Computed values

CaZn (Pm3̄m, cubic) by DFT (PBEsol) -> ΔHf -0.2 eV atom⁻¹
CsLaCdTe3 (Cmcm) by HSE06 hybrid DFT -> cell length a 4.689 Å, cell parameter along the b axis 17.22 Å, length of lattice vector c 12.27 Å, volumetric mass density 5.143 g/cc, average distance from each atom to its closest neighbor 3.086 Å, shortest Cd–neighbor distance in the first coordination shell 2.812 Å; vs experimental value: a = 4.639, b = 16.702, c = 12.168 Å (293 K, diffraction, on the paper's own axes), density 5.404 g/cm³ (orthorhombic, calculated from X-ray cell)
Ni5Cu7 (Cmmm) by PBEsol+DMFT -> maximum dynamically screened moment of a d shell in the paramagnetic state 0.244 Bohr magnetons, largest instantaneous d-shell magnetic moment 1.000 Bohr magnetons, quasiparticle mass enhancement 1/Z 1.886
Cu₂SO₃ (P2₁/c, monoclinic), (010) biaxial strain, ε = -1.6% by DFT (PBEsol) -> median optical transition energy 5.263 eV, total energy per atom referenced to zero strain 2.578 meV/atom, average in-plane stress (tensile positive) -2.029 GPa